DFT results

At the DFT (PBEsol) level, orthorhombic BeO2Rb2 (space group Ibam) shows a static relative permittivity of 9.5.
At the r2SCAN+D3(BJ)-ATM level, cristobalite-type GeO2 (space group P41212) shows a static relative permittivity of 5.5. Measurements on GeO2 (P42/mnm) find a static permittivity of 14.5 (single crystal, in the basal plane, infrared reflectance).
At the DFT (PBEsol) level, rhombohedral BrCa2P (space group R-3m) shows a static relative permittivity of 12.9.
According to r2SCAN meta-GGA, SrBi2ZrO6 (space group R3) (at 4 GPa) has a static relative permittivity of 35.5.
According to DFT (PBEsol), rhombohedral KNbO3 (space group R-3) has a static relative permittivity of 11.9. When KNbO3 (Amm2) is measured, the static permittivity is 700 (293 K, approximate value).
According to DFT (PBEsol), monoclinic CN4Na4Si (space group C2/m) (remark: doubtful) has a static relative permittivity of 9.8.
At the r2SCAN meta-GGA level, monoclinic S3Sc2 (space group C2/m) (ε_[010] = -2.25%, uniaxial) shows a static relative permittivity of 18.3.
At the DFT (PBEsol) level, WZ InP (under biaxial strain of -2.4% in the (11-20) plane, other dimensions fixed) (remark: doubtful) shows a static relative permittivity of 12.9. As measured, unstrained InP (cubic, F-43m) has a static permittivity of 12.6.
According to r2SCAN meta-GGA, Mg5S3SeTe (space group Imm2) (at 1 GPa) has a static relative permittivity of 6.6.
According to r2SCAN meta-GGA, In2Al3As3P2 (space group Imm2) (at 6 GPa) has a static relative permittivity of 10.6.
According to r2SCAN meta-GGA, trigonal S2Si (space group P3221) (at 1.5 GPa) has a static relative permittivity of 8.3.
According to DFT (PBEsol), tetragonal AlBa2NbO6 (space group P4/mmm) (remark: doubtful) has a static relative permittivity of 226.7.
At the r2SCAN+D4 level, CsSiH2 (space group C2) shows a static relative permittivity of 5.4.
According to DFT (PBEsol), Zn3Se2Te (space group C222) (remark: doubtful) has a static relative permittivity of 11.0.
According to DFT (PBEsol), trigonal MgS3Se3Zn5 (space group P3m1) has a static relative permittivity of 9.1.
According to DFT (PBEsol), orthorhombic GaS (space group Pnnm) (ε_[100] = +1%, uniaxial) has a static relative permittivity of 11.2. In experiments on unstrained GaS (P63/mmc), the static permittivity is 8.63 (average over crystal directions).
At the r2SCAN meta-GGA level, rhombohedral CCdN2 (space group R-3m) (ε_[11-20] = +0.75%, uniaxial) shows a static relative permittivity of 11.1.
At the DFT (PBEsol) level, YAlO3 (space group Pnma) (+2.4% uniaxial strain along [100], other dimensions held) shows a static relative permittivity of 17.9. As measured, unstrained YAlO3 (orthorhombic, Pnma) has a static permittivity of 16 (at 1 MHz).
According to PBEsol+D3(BJ)-ATM, tetragonal Al2Se5 (space group I4/m) (-1% (001) biaxial strain) has a static relative permittivity of 20.4.
At the r2SCAN meta-GGA level, KTaO2 (space group P63/mmc) shows a static relative permittivity of 10.7.
According to DFT (PBEsol), monoclinic Br3ClH3I2Li3 (space group Cm) (-0.5% (001) biaxial strain) has a static relative permittivity of 6.2.
According to DFT (PBEsol), rhombohedral F6HgPb (space group R-3) (remark: doubtful) has a static relative permittivity of 8.6.
According to DFT (PBEsol), rhombohedral ordered Rb0.8K0.2H (space group R-3m) (-2% (0001) biaxial strain) has a static relative permittivity of 8.0.
At the DFT (PBEsol) level, rhombohedral Ca2I6InK (space group R3) shows a static relative permittivity of 8.7.